Calculated properties

Compound & Symmetry & Case & Theory & Remark & Result & experimental value \\
\hline
barium lanthanum gallium oxide (BaLaGaO4) & P2_12_12_1 & - & DFT-r2SCAN & - & heat of formation -3.0 eV atom⁻¹ & - \\
indium telluride (In2Te) & P4/nmm & (201) surface & r²SCAN+rVV10 & perhaps lowered by a distortion & γ_surf 0.4 J/m^2 & - \\
ordered Mg0.375Cd0.625Se2 & P1 & - & r²SCAN+rVV10 & - & net magnetic moment μ 0.0 μB per atom & - \\
Nb4C3O2 & C2/m & - & DFT-r2SCAN & - & density 6.77 g/cm^3; energy relative to the most stable decomposition products 65 meV per atom; cohesive energy Ec 7.32 eV atom⁻¹; DOS at EF 0.29 per eV per atom & - \\
thorium iridium antimonide (ThIrSb) & F-43m & temperature: 900, carriers: holes, doping: 19 & DFT-r2SCAN & - & ratio of the maximum p-type power factor along the best axis to the worst-axis power factor at the same carrier concentration (AMSET, 900 K) 1.0; peak p-type ZT at 900 K with an assumed lattice thermal conductivity 2.84; deformation potential constant for holes 1.0 eV; optical dielectric constant (AMSET input) 20.8; zero-frequency dielectric constant ε(0) given to AMSET 28.1 & - \\
Nb2Ti3C3N2 & P6_3mc & - & isotropic Eliashberg theory in r²SCAN & - & isotropic Eliashberg Tc 4.9 K & - \\
Ba7Cl2F12 & P-6 & - & r²SCAN, at 300 K with vibrations & - & r2SCAN volume at 300 K including vibrational effects 19.88 Å^3/atom & - \\
strontium lanthanum bismuth bromide (Sr15LaBi12Br4) & I4/mmm & - & r²SCAN+rVV10 & - & heat of formation -1.2 eV atom⁻¹ & - \\
Ca2AuP & P21/m & temperature: 600, bands: hse06, carriers: electrons, doping: 19 & strained cells' stresses (r²SCAN) & - & longitudinal elastic constant supplied to AMSET 101 GPa & - \\
ordered AuIn0.5Ga0.5Te2 & I-4 & (001) surface & DFT-r2SCAN & - & VBM depth below vacuum 5.7 eV & - \\
monocalcium gallate (CaGa2O4) & P2_12_12_1 & - & DFT-PBEsol & - & bulk elastic modulus 111 GPa & - \\
indium aluminum oxide (InAlO3) & Pna2_1 & (010) surface & DFT-r2SCAN & - & γ_surf 1.4 J/m^2 & - \\
cesium silver aluminum antimonide (Cs2AgAlSb2) & Ibam & - & r²SCAN+rVV10 & - & density 5.31 g/cm^3; energy relative to the most stable decomposition products 22 meV per atom; cohesive energy Ec 2.81 eV atom⁻¹ & - \\
strontium cobalt copper silicide (Sr16CoCuSi30) & Pmm2 & - & r²SCAN+rVV10 & - & largest site-resolved magnetic moment 1.09 μ_B; spontaneous magnetization 0.00 T; magnitude of the spin polarization at the Fermi level 0.00 %; energy change from FM to the most stable non-FM ordering -17 meV per magnetic atom & - \\
TiGeO4 & P2/c & - & DFT-r2SCAN & - & heat of formation -2.5 eV atom⁻¹ & - \\
calcium neodymium scandium telluride (CaNd3Sc4Te8) & R-3m & - & r²SCAN, from the optical spectrum & - & free-carrier plasma frequency ωp 3.92 eV & - \\
chalcopyrite copper gallium ditelluride & - & temperature: 600, bands: hse06, carriers: electrons, doping: 19 & perturbation theory (r²SCAN) & - & optical dielectric constant (AMSET input) 11.7 & - \\
Ti4CP3 & P6_3/mmc & - & DFT-PBEsol & - & computed bandgap energy 0.0 eV & - \\
bismuth disulfide (BiS2) & C2/m & - & derived from AMSET without the carriers' screening of phonons (r²SCAN's bands fitted to HSE06's, with spin-orbit coupling), and from the phonons' Boltzmann equation (r²SCAN+rVV10) & - & peak n-type ZT at 600 K with the lattice thermal conductivity scaled from 300 K 0.35 & - \\
ScHfCu4 intermetallic & P4/mmm & - & phonons alone in PBEsol, at 300 K & - & electron mean free path λ (300 K) 7.6 nm & - \\
ordered In0.5Ga1.5O3 & Cm & - & DD-r²SCANH with spin-orbit coupling & - & computed bandgap energy 4.5 eV & In0.5Ga1.5O3 (alloy, monoclinic beta-Ga2O3 type (dominant), C2/m): band gap 4.55 eV (film) \\
cadmium iridium selenide (CdIr2Se4) & C2/m & - & DFT-r2SCAN & - & computed bandgap energy 0.2 eV & - \\
ZnSb2O6 & P42/mnm & temperature: 300 & Boltzmann equation in PET-MAD, on a structure that the potential relaxed and DFT didn't & - & direction-averaged lattice thermal conductivity at 300 K from the phonon BTE with a machine-learning interatomic potential 17.83 W/m-K; BTE-calculated κ_latt in the direction of easiest heat flow at 300 K (ML interatomic potential) 17.93 W/m-K; smallest principal value of the MLIP-based BTE lattice thermal conductivity tensor at 300 K 17.63 W/m-K; anisotropy factor κ_lat(max)/κ_lat(min) at T = 300 K from the BTE with MLIP force constants 1.02; average isotopically pure lattice thermal conductivity at 300 K (BTE, machine-learning potential) 18.22 W/m-K; MLIP-predicted mean relative line width of the phonon modes at 300 K from the Peierls-Boltzmann equation 1.08 % & - \\
scandium titanium cobalt antimonide (ScTi2Co2Sb3) & Pmn2_1 & temperature: 600, bands: hse06, doping: 21 & Boltzmann transport at a constant relaxation time (r²SCAN's bands fitted to HSE06's, with spin-orbit coupling) & - & n-type Seebeck coefficient S (CRTA, n = 10²¹ cm⁻³, T = 600 K) -112 uV/K; electron conductivity effective mass at n = 10²¹ cm⁻³ and 600 K 1.14 m₀; Fermi surface complexity factor at an electron concentration of 10²¹ cm⁻³ and 600 K 2.4; maximum n-type power factor at 600 K (τ = 10 fs) 35.2 μW/(cm K²); n-type PF_max (best axis, 600 K, τ = 10 fs) 65.8 μW/(cm K²); ratio of the maximum n-type power factor along the best axis to the worst-axis power factor at the same carrier concentration and 600 K 22.2 & - \\